Simulation summary

- intermetallic Mg$_{3}$NiRh$_{2}$ [Cmmm], (1 3 1) face: DFT-r2SCAN work function 4.20 eV
- Ga$_{8}$P$_{8}$PoSe$_{31}$ [P1]: DFT-HSE06 calculated band gap 1.87 eV
- dysprosium scandium selenide Dy$_{3}$Sc$_{2}$Se$_{7}$ [C2/m]: DFT-r2SCAN elongation of the equilibrium shape 1.02, flatness of the equilibrium shape 1.154, share of the equilibrium shape on its main form of face 44 %, mean surface energy of the equilibrium shape 0.57 J/m², formation energy of a 5 nm particle -1.969 eV per atom, sphericity of the equilibrium shape 0.89
- calcium manganese tin oxide Ca$_{47}$MnSn$_{16}$O$_{16}$ [I4/mmm]: DFT-HSE06 calculated band gap 0.31 eV
- monoclinic LaCu$_{6}$: DFT-r2SCAN volume 14.9 Å³/atom [expt.: volume 15.26 Å³/atom (diffraction)]
- Cu3Au-type La$_{3}$In: DFT-r2SCAN (remark: the magnetic order is undecided) largest atomic moment 0.21 μB, magnetisation 0.08 T, size of the spin polarisation at Fermi level 16 %, lead of parallel spins over the best other order 1 meV per magnetic atom
- Ni$_{27}$Si$_{36}$N [Cm], without spin polarization: DFT-r2SCAN volume 12.7 Å³/atom
- thallium calcium selenide Tl$_{2}$CaSe$_{2}$ [R$\bar{3}$m]: r2SCAN+rVV10 bulk modulus 28 GPa
- intermetallic Pt$_{3}$In$_{7}$ [Im$\bar{3}$m]: DFT-r2SCAN calculated band gap 0.00 eV
- cobalt tantalum telluride CoTaTe$_{3}$ [P2$_{1}$/m]: DFT-r2SCAN (remark: the magnetic order is undecided) largest atomic moment 1.64 μB, magnetisation 0.00 T, size of the spin polarisation at Fermi level 0.00 %, lead of parallel spins over the best other order -2 meV per magnetic atom
- intermetallic BaPt$_{2}$Ga$_{5}$ [Immm]: DFT-r2SCAN shear modulus 42 GPa, Young's modulus 105 GPa
- BaY6Si3B6O24F2 [P3m1]: r2SCAN+U, at the ground state's structure estimated depth of Ce³⁺'s 5d level below the conduction band 1.04 eV